DFT results

| formula | space group | system | theory | result | experimental value |
|---|---|---|---|---|---|
| InLuLa2O6 | R3, #146 | - | MACE-MPA-0 (machine-learned potential) | volume 16 Å³/atom | - |
| T′-praseodymium cuprate | - | +1.6% biaxial strain in the (001) plane | PBE | lattice constant a 4.034 Å; lattice constant c 11.82 Å; density 7.066 g/cm³; mean distance to the nearest neighbour 2.213 Å; shortest distance from Cu to its first shell of neighbours 2.017 Å; longest distance from Cu to its first shell of neighbours 2.017 Å | unstrained Pr2CuO4 (I4/mmm): a = 3.96, c = 12.236 Å (298 K, X-ray powder diffraction) |